Calculations on PbTiO3 (space group Amm2) with DFT (PBE) yield a computed band gap of 1.91 eV.

With DFT (PBEsol), we obtain for Sn5Ga3 (space group R-3m) a computed band gap of 0.00 eV.

With DFT (PBE), we obtain for Hf₂WTaO₈ (space group Cmmm) (-2% biaxial strain in the (001) plane) a computed band gap of 0.00 eV.

With DFT (PBEsol), we obtain for Cr3Si-type Nb₃Sb (-2% biaxial strain in the (111) plane) a computed band gap of 0.00 eV. Measurements on unstrained Nb3Sb (A15, Pm-3n) find a band gap of 0 eV (a metal, no gap).

Calculations on CsCl-type RuAl (+2.4% biaxial strain in the (001) plane) with DFT (r2SCAN) yield a computed band gap of 0.00 eV. Measurements on unstrained RuAl (Pm-3m) find a band gap of 0 eV (metallic, no gap).

With DFT (PBE), we obtain for AgCrHfS₄ (space group P2/m) (-0.8% uniaxial strain along [100]) a computed band gap of 0.21 eV.

With DFT (r2SCAN), we obtain for Sn₅C₄Ge (space group Imm2) a computed band gap of 0.00 eV.

With DFT (PBEsol), we obtain for SrPbSiGeO₆ (space group Pmmm) (-1.5% biaxial strain in the (001) plane) a computed band gap of 0.79 eV.

Calculations on SrMgF₄ (space group P4/mmm) with HSE06@PBE yield a computed band gap of 7.79 eV.

Calculations on IrCo₂Cu₂Al₁₀ (space group P4mm) (+1% biaxial strain in the (001) plane) with DFT (PBEsol) yield a computed band gap of 0.00 eV.

With DFT (PBEsol), we obtain for LiTaSe₃ (space group R-3c) a computed band gap of 0.00 eV.

Calculations on Ga₃AlB₂N₆ (space group Cm) (at 10 GPa) with rSCAN yield a computed band gap of 3.40 eV.

With DFT-LDA, we obtain for InGaNAs (space group R3m) a computed band gap of 0.00 eV.

With mBJ, we obtain for YScGaN₃ (space group P3m1) (on the lattice of YScInN3) a computed band gap of 1.82 eV.

Calculations on BaYbPI (space group R3m) with hybrid DFT (HSE06) (remark: 4f levels left out) yield a computed band gap of 2.14 eV.

Calculations on CdZnO2 (space group R3m) with PBE+D4 yield a computed band gap of 0.00 eV.

With hybrid DFT (HSE06), we obtain for CrPS₄ (space group C2/m) a computed band gap of 2.02 eV. As measured, it has an optical gap of 1.4 eV (optical absorption edge).

With LDA (VWN), we obtain for EuZnTe₂ (space group R-3m) a computed band gap of 0.00 eV.

With DFT-LDA, we obtain for YLaN₂ (space group P4/mmm) (on the lattice of YLuN2) a computed band gap of 0.00 eV.

Calculations on ZnAl (space group R-3m) (+3% biaxial strain in the (0001) plane) with LAK yield a computed band gap of 0.00 eV.

With TPSS, we obtain for cubic perovskite SnTiO₃ a computed band gap of 1.06 eV. In experiments on SnTiO3 (R-3), the band gap is 1.82 eV (powder, diffuse reflectance).

With HSE06@PBE, we obtain for h-BN-type MgO (-2.4% biaxial strain in the (11-20) plane, other dimensions held) a computed band gap of 5.16 eV. Experiment gives unstrained MgO (Fm-3m) a band gap of 7.8 eV.

Calculations on Mg₂CdZn₃O₆ (space group Cm) (+1% biaxial strain in the (001) plane) with DFT (PBEsol) yield a computed band gap of 0.87 eV.

Calculations on LaCu₂ (space group P6/mmm) with MS2 yield a computed band gap of 0.00 eV.